According to LAK, ScNbRuIn in P4mm (+1.6% uniaxial deformation along [100], cell otherwise fixed) has a density of states N(E) averaged over approximately E_F ± 0.2 eV of 0.733 states/eV per atom and a Fermi velocity averaged over the Fermi surface of 2.566 10⁵ m/s.
According to MVS, PF3 in P6_3 (2 GPa) has a calculated energy band gap of 6.66 eV.
At the GGA-PBEsol level, Pd3Te8 in R-3 shows a density of states N(E) averaged over approximately E_F ± 0.4 eV of 0.506 states/eV per atom.
According to rVV10, CBrN in Pmmn (biaxial ε_∥ = -1.6%, (010) plane) has a volume per atom of 21.0 Å³/atom.
At the CHGNet 0.3.0+D3(BJ) (machine-learned potential) level, Sr2Ca2SiGe in Imma (biaxial ε_∥ = -1.5%, (001) plane) (remark: doubtful: it relaxed to a cell whose proportions differ from the given one's by over 8%) shows a strain energy per atom of 1.754 meV/atom and an average in-plane stress (tensile positive) of -0.616 GPa.
At the HSE level, HfPtMn in I4mm shows a formation energy from the elements of -0.70 eV/atom.
According to M06-SX, YBiO2Se in Cmcm (biaxial ε_∥ = -1.2%, (100) plane) has a calculated energy band gap of 2.62 eV.
At the SOGGA11 level, Hf3Ta2Co2 in C2/m (at 4 GPa) shows a density of states N(E) averaged over approximately E_F ± 0.2 eV of 0.788 states/eV per atom.
According to r²SCAN, TmZnIn in P6_3/mmc has a calculated energy band gap of 0.00 eV.
At the optB88-vdW level, Hf3Zr3PtSb2 in P-62m (+2% biaxial strain in the (0001) plane) shows a density of states N(E) averaged over approximately E_F ± 0.2 eV of 0.582 states/eV per atom.
According to GGA-PBEsol, NiAg4 in Immm (remark: without LO-TO splitting) has a highest phonon wavenumber at q = 0 (without LO–TO splitting) of 193 1/cm.
At the DFT-LDA level, Hf2Ti2IrCu in P4/mmm shows a density of states N(E) averaged over approximately E_F ± 0.2 eV of 0.494 states/eV per atom.
At the r2SCAN+rVV10 level, Al4As3Sb in I212121 (remark: doubtful: it includes the strain energy of another functional's geometry) shows a configurational energy (P-4m2 ordering taken as zero) of -3.557 meV/atom.
At the PBEsol+DMFT level, MnPd10 in C2/m shows a calculated energy band gap of 0.00 eV.
According to GGA-PBEsol, Ag2GeSiTe4 in Aem2 has a configurational energy (Fmm2 ordering taken as zero) of 38.76 meV/atom.
At the HSE12s+SOC level, Ni2Cu2In5Bi in P3m1 shows a density of states N(E) averaged over approximately E_F ± 0.2 eV of 0.269 states/eV per atom.
According to AM05, Rb2PtC6N6 in P-31m (same cell size and shape as K2PtC6N6) (remark: doubtful) has a reciprocal of the direction-averaged inverse hole effective mass of 4.133 m_e.
At the SCAN level, Cu2GaAlO2Se2 in C2 shows a density of states N(E) averaged over approximately E_F ± 0.2 eV of 0.033 states/eV per atom.
At the r²SCAN level, CdGaSbS in R3m (biaxial ε_∥ = +1.5%, (11-20) plane) shows a (11-20) out-of-plane strain of -0.972 %.
In experiments on In7Te10 (R32) at ambient pressure, the volume is 35.52 Å³/atom (diffraction). According to SevenNet-l3i5 (machine-learned potential), In7Te10 in R32 (6 GPa) has a volume per atom of 31.1 Å³/atom.
At the GGA-PBEsol level, Co3AuIn5Sn3 in Cm shows a density of states N(E) averaged over approximately E_F ± 0.4 eV of 0.663 states/eV per atom.
According to r2SCAN+rVV10, Ti2CoNiSi2 in R3m (+2% biaxial strain in the (0001) plane) has a strain energy per atom of 7.660 meV/atom and an average in-plane stress (tensile positive) of 4.196 GPa.
At the rev-vdW-DF2 level, TeBr3 in Cm shows a volume per atom of 33.6 Å³/atom.
According to rev-vdW-DF2, Hf2Sn2S5Se3 in Pm has a formation energy from the elements of -0.96 eV/atom.